Calculated properties

PET-OMAD-S (machine-learned potential) predicts that a neutral Au-on-Cu antisite defect (Au_Cu) in Au4Cu in I4/mmm, No. 139 (25-atom supercell, Au-rich conditions) has a formation energy of 0.18 eV.
DFT-HSE06 gives a neutral Ag vacancy (10-fold site) in Ag4Zn2Al in Cmmm (28-atom cell, from the pure elements) (remark: doubtful: it includes the strain energy of another functional's geometry) a formation energy of 0.64 eV.
LDA+U predicts that GdRu2Si2 in I4/mmm has a density of states N(E) averaged over approximately EF ± 0.4 eV of 0.510 states/eV per atom, a near-EF spin polarization of -2.56 % and a maximum site-projected spin moment of 6.924 Bohr magnetons. As measured, it has an ordered moment of 6.98 μB (tetragonal ThCr2Si2-type, for Gd, 5 K, neutron powder diffraction).
DFT-PBEsol predicts that Ga4Fe4N in I4/mmm, No. 139 has a near-EF spin polarization of -33.88 % and a maximum site-projected spin moment of 1.417 Bohr magnetons.
DFT-HSE06 gives a Cu-on-Ti substitution (Cu_Ti) (15-fold site) in hexagonal pentatitanium trisilicide (substitution level 1/20) (remark: doubtful: it includes the strain energy of another functional's geometry) a ΔE_sub of 2.09 eV.
r2SCAN+D3(BJ) gives GaAl2N3(1 0 0) in I-4m2, No. 119 (4.7 Å slab) an electron affinity (EA) of 3.55 eV.
DFT-r2SCAN gives Tl3ClBr2 in Immm, No. 71 a calculated band gap of 2.56 eV.
r2SCAN+D3(BJ) predicts that a neutral missing Zn atom (v_Zn) (site 2 of 2) in Cd2ZnS3 in Cm, No. 8 (36-atom simulation cell) (remark: doubtful: the moment doesn't fit the electron count, so bands are partly filled on this k-mesh) has a total magnetic moment per cell of 1.458 Bohr magnetons and a maximum site-projected spin moment of 0.215 Bohr magnetons.
DFT-r2SCAN predicts that the (110) surface of Ca5Au4In in P4/mmm (10.1 Å film) has a work function φ of 2.91 eV.
HISS gives the (110) surface of TlTaF6 in Fm-3m (10.0 Å film) an ionization energy of 9.25 eV.
DFT-PBEsol predicts that Mg2Y2Cu(1 0 0) in Ibam, No. 72 (12.7 Å slab) has a work function φ of 2.96 eV.
DFT-PBEsol predicts that Sc3Cu(0 1 0) in Immm, No. 71 (9.5 Å slab) has a work function φ of 3.48 eV.
SG4 gives a neutral missing Au atom (v_Au) in CaAuZn3 in C2/c, No. 15 (30-atom simulation cell) a density of states N(E) averaged over approximately EF ± 0.4 eV of 0.452 states/eV per atom.
DFT-PBEsol gives LaSeO3F(0 1 0) in P21/m, No. 11 (3.7 Å slab) a γ_surf of 0.45 J m-2.
PET-OMat-S (machine-learned potential) predicts that a neutral Cu-on-Al antisite defect (Cu_Al) in IrCuAl2 in Fm-3m, No. 225 (vs. pure elements, 32 atoms/cell) has a formation energy of 0.85 eV.
BEEF-vdW gives a Ga-on-Al substitution (Ga_Al) (site 1 of 3) in TiAl5 in C2/m, No. 12 (substitution level 1/30) a density of states N(E) averaged over approximately EF ± 0.4 eV of 0.637 states/eV per atom.